Benchmark for KInP2S7 (C2)

Volume: experiment: 24.74 Å³/atom (diffraction) | calculated: r2SCAN+rVV10 24.62 Å³/atom; optB88-vdW 24.68 Å³/atom; DFT (LDA) 23.24 Å³/atom; MACE-MPA-0 (machine-learned potential) 26.48 Å³/atom; r2SCAN+D3(BJ) 24.58 Å³/atom; PET-OMat-S (machine-learned potential) 26.87 Å³/atom; DFT-r2SCAN 25.64 Å³/atom; DFT-PBEsol 24.73 Å³/atom; DFT-PBE 27.39 Å³/atom; DFT-HSE06 26.52 Å³/atom